Calculated properties

With DFT-HSE06, we obtain for La3 O1 Y1 in Pm-3m (pressurized to 1.5 GPa) a mean atomic volume of 27.3 Å3/atom.

With optB88-vdW, we obtain for rocksalt barium oxide a mean atomic volume of 21.7 Å3/atom.

With B1WC, we obtain for Ag2 Na1 Rb1 Te2 in P-3m1 a mean atomic volume of 28.7 Å3/atom.

Calculations on Pb4 Se3 Te1 in Cmmm with r2SCAN-L yield a mean atomic volume of 31.1 Å3/atom.

With DFT-PBEsol, we obtain for Cu2 Pt1 in Fd-3m a mean atomic volume of 12.4 Å3/atom.

Calculations on Pd4Au4Ge in I4/mmm with DFT-r2SCAN yield a mean atomic volume of 16.2 Å3/atom.

With HSE03, we obtain for Mo2 V5 in I4/mmm (pressurized to 2.5 GPa) a mean atomic volume of 13.5 Å3/atom.

Calculations on Al2 Bi1 Sb1 Sc2 in I4mm with PET-OMat-S (machine-learned potential) yield a mean atomic volume of 22.8 Å3/atom.

Calculations on Ga2 S2 Se1 in Cm with r2SCAN+D4 yield a mean atomic volume of 24.5 Å3/atom.

Measurements on C1 Cu1 N1 S1 (Pbca) find a volume of 16.53 Å³/atom (diffraction). With DFT-PBEsol, we obtain for C1 Cu1 N1 S1 in P63mc a mean atomic volume of 16.6 Å3/atom.

Calculations on CdZn3S3Se in R3m with vdW-DF-cx yield a mean atomic volume of 22.1 Å3/atom.

Calculations on Hf1 In1 Se1 in P4/nmm with optB86b-vdW yield a mean atomic volume of 21.2 Å3/atom.